| crystal | symmetry | system | method | remark | calculated smallest direct gap [eV] | lab value |
|---|---|---|---|---|---|---|
| WMoS3Se | P3m1 | -3% biaxial strain in the (0001) plane | GW (G0W0@PBEsol) | - | 2.056 | - |
| lanthanum orthoniobate | Cmmm, no. 65 | - | DFT-PBEsol | - | 2.427 | LaNbO4 (monoclinic fergusonite, C2/c): band gap 4.35 eV (powder, UV-vis diffuse reflectance) |
| In3GaP4 | Cm, no. 8 | uniaxial [001] strain of -0.5% | vdW-DF | - | 0.756 | In0.75Ga0.25P (P63mc): band gap 1.6 eV (nanostructure, 10 K, photoluminescence assigned to band-to-band emission) |
| YCuOSe | R3m, no. 160 | - | DFT-PBEsol | - | 0.966 | YCuOSe (P4/nmm): optical gap 2.58 eV (polycrystal, bulk) |
| Cs2IBr | Fm-3m, no. 225 | biaxial ε_∥ = +1.6%, (001) plane | GW (G0W0@PBE) | - | 6.100 | - |
| Al2TeSe | R3m | - | DFT-HSE06 | - | 1.950 | - |
| rutile (titania) | - | - | DFT-PBE | - | 1.823 | smallest direct gap 3.2 eV (rutile) |
| BaTiO3 | Amm2 | +1.5% biaxial strain in the (001) plane, other dimensions held | DFT-HSE06 | - | 4.440 | unstrained BaTiO3 (tetragonal, P4mm): smallest direct gap 3.13 eV (single crystal, 298 K, from k^2 extrapolation, optical absorption edge) |
| Mg2GeSiP4 | I-4, no. 82 | under 10 GPa pressure | TASK | - | 1.241 | - |
| wurtzite InAs | P63mc | on the lattice of InP | r²SCAN+D3(BJ) | - | 0.778 | InAs (wurtzite, P63mc): band gap 0.44 eV (nanostructure, 300 K, polarized photocurrent spectroscopy) |
| AlB3N2P2 | P3m1 | - | DFT-PBE | - | 0.975 | - |
| Ca2InSbO6 | P4/mmm, no. 123 | - | DFT-r2SCAN | - | 2.851 | Ca2InSbO6 (P21/c): band gap 4.5 eV (powder, diffuse reflectance) |
| Ta3VSe10 | Amm2, no. 38 | - | revPBE | - | 0.330 | - |
| calcium boride | Pm-3m, no. 221 | +2.4% (110) biaxial strain, out-of-plane dimension fixed | DFT-HSE06 | doubtful: the step to a band edge, which was taken from another method's bands, may not hold here | 0.587 | unstrained CaB6 (cubic hexaboride, Pm-3m): band gap 1.15 eV (single crystal, ARPES combined with RIXS and x-ray absorption) |
| InGaN2 | P3m1, no. 156 | biaxial ε_∥ = +1.5%, (0001) plane | GW (G0W0@PBE) | - | 1.077 | In0.5Ga0.5N (alloy, wurtzite, P63mc): band gap 1.75 eV (film, 295 K, optical absorption) |
| Cd5PbS6 | Cm, no. 8 | constrained to the Cd5HgS6 lattice | PBE0@PBE | - | 3.191 | - |
| Zr2Se3S | - | two-dimensional (2D) nanosheet, biaxially strained in plane by +3% | PBE0@PBE | - | 2.478 | - |
| Ge2SSe | - | two-dimensional (2D) nanosheet, biaxially strained in plane by +1.5% | DFT-PBE | - | 1.482 | - |
| MgAl2HfO6 | R32 | - | DFT-PBEsol | - | 3.769 | - |
| rock-salt RbBr | Fm-3m | - | DFT-PBE | - | 4.285 | band gap 7.4 eV (rocksalt) |
| Sc2Ge2Te5 | P-3m1 | -0.5% biaxial strain in the (11-20) plane | rev-vdW-DF2 | - | 0.739 | - |
| TiGe | F-43m, no. 216 | - | DFT-PBE | - | 0.183 | - |
| Ge5Si3 | R3m | +1.5% uniaxial strain along [0001] | B3PW91 | - | 1.837 | - |
| Sc2InGaO6 | R3, no. 146 | biaxial ε_∥ = -3.6%, (0001) plane | DFT-r2SCAN | - | 4.090 | - |